Calculated properties

DFT-PBEsol run on cubic ZnN2O6 (Pa-3), (110)-plane biaxial strain: -1.5% finished: harmonic mean of the directional hole effective masses = 3.284 mₑ, strain energy per atom = 1.549 meV atom⁻¹, average of the two in-plane principal stresses (tension taken as positive) = -1.028 GPa
PW91 run on monoclinic PbHg2Zn2O5 (C2/m) (remark: doubtful: the gap is so narrow that the bands may be crossed or inverted) finished: calculated smallest valence-to-conduction band gap at the same k-point = 1.144 eV
MS2 run on rhombohedral MnSiO3 (manganese metasilicate) (R-3) (remark: doubtful: it includes the strain energy of another functional's geometry) finished: heat of formation = -2.4 eV/atom; vs expt.: MnSiO3 (P-1): formation enthalpy -1320.9 kJ/mol (298 K)
DFT (r2SCAN) run on antifluorite lithia, (111)-plane biaxial strain: -1% finished: strain energy per atom = 1.113 meV atom⁻¹, average of the two in-plane principal stresses (tension taken as positive) = -1.978 GPa
DFT (LDA) run on trigonal Ge2In2O5 (P-3m1) finished: calculated smallest valence-to-conduction band gap at the same k-point = 0.346 eV
DFT-PBE run on monoclinic ordered In0.5Ga1.5O3 (Cm), (001)-plane biaxial strain: +4.5% finished: maximum distance from Ga to its first-shell neighbors = 2.263 angstrom, lattice strain perpendicular to the (001) planes = -2.351 %
DFT-PBEsol run on YTaO4 (P-4m2) (remark: doubtful) finished: harmonic mean of the directional hole effective masses = 1.363 mₑ
DFT-PBE run on orthorhombic NaLaZr2O6 (Imm2), sheared by +3.6% between the [010] and [001] axes finished: mean NN distance = 2.155 angstrom, distance from lanthanum to the closest atom in its first coordination shell = 2.366 angstrom, maximum distance from La to its first-shell neighbors = 2.471 angstrom
DFT-PBE run on Mn2AuIn (P4/mmm), +2% biaxial strain in the (110) plane finished: length of lattice vector a = 3.432 angstrom, unit-cell parameter c = 6.039 angstrom, crystal density = 9.847 g/cm^3, mean NN distance = 2.785 angstrom, distance from indium to the closest atom in its first coordination shell = 2.903 angstrom, maximum distance from In to its first-shell neighbors = 3.019 angstrom
DFT-PBEsol run on HfNbN2 (Cm) finished: heat of formation = -1.6 eV/atom
DFT-PBE run on cubic ordered Mn3Al0.5Ga0.5C (Fm-3m), antiferromagnetic order between adjacent (111) planes finished: crystal density = 6.653 g/cm^3, mean NN distance = 2.066 angstrom
DFT-PBEsol run on monoclinic VCrB7C (Pm), (001)-plane biaxial strain: +0.75% finished: length of lattice vector a = 4.759 angstrom, lattice constant b = 2.842 angstrom, unit-cell parameter c = 5.450 angstrom, crystal density = 4.295 g/cm^3, mean NN distance = 1.791 angstrom, distance from carbon to the closest atom in its first coordination shell = 1.688 angstrom
PBE0@PBE run on ZrSe2 (P21/c) finished: calculated smallest valence-to-conduction band gap at the same k-point = 2.131 eV; vs expt.: ZrSe2 (P-3m1): smallest direct gap 1.61 eV
PET-MAD-S 1.6 (machine-learned potential) run on orthorhombic LiYAgP2 (Pmmm), -1% uniaxial deformation along [010] (remark: doubtful: it relaxed to a cell whose proportions differ from the given one's by over 8%) finished: strain energy per atom = 0.769 meV atom⁻¹, uniaxial stress (tension positive) = -1.249 GPa
DFT-PBEsol run on hexagonal ordered Si0.5Sn0.5 (P63/mmc) finished: elastic constant C33 = 126.6 GPa, elastic constant C44 = 30.64 GPa
DFT-PBEsol run on Rb3TiF7 (P4/mbm) finished: calculated band gap = 3.1 eV
GW (G0W0@PBE) run on tetragonal TaO2F (tantalum dioxyfluoride) (P4/mmm), -1.5% uniaxial deformation along [110] finished: calculated smallest valence-to-conduction band gap at the same k-point = 3.873 eV; vs expt.: unstrained TaO2F (Pm-3m): optical gap 4.1 eV (powder, diffuse reflectance)
GFN1-xTB (tight binding) run on tetragonal ordered Si0.5Ge0.5 (I-4m2) (remark: doubtful) finished: average electron effective mass = 0.32 mₑ
DFT-PBEsol run on monoclinic MgZn2O3 (Cm) finished: average electron effective mass = 0.21 mₑ
PET-OMat-S (machine-learned potential) run on trigonal CdSnNSb (P3m1) (remark: without LO-TO splitting) finished: highest phonon wavenumber at q = 0 (without LO–TO splitting) = 533 cm^-1
DFT-PBE run on orthorhombic Mg2CdO3 (Immm) finished: calculated smallest valence-to-conduction band gap at the same k-point = 2.582 eV
DFT (r2SCAN) run on trigonal ordered GaP0.5As0.5 (P3m1), sheared by +4.5% between the [11-20] and [1-100] axes finished: frequency of the lowest Γ-point optical mode (negative values denote imaginary frequencies) = 68.42 cm^-1
DFT-PBE run on rhombohedral HfSn3S8 (R-3m), -0.5% uniaxial deformation along [1-100] finished: average electron effective mass = 0.45 mₑ
PET-OMAD-S (machine-learned potential) run on cubic WSi2 (tungsten disilicide) (Fm-3m) finished: heat of formation = 0.4 eV/atom; vs expt.: WSi2 (MoSi2-type, C11b, I4/mmm): formation enthalpy -92 kJ/mol (298 K)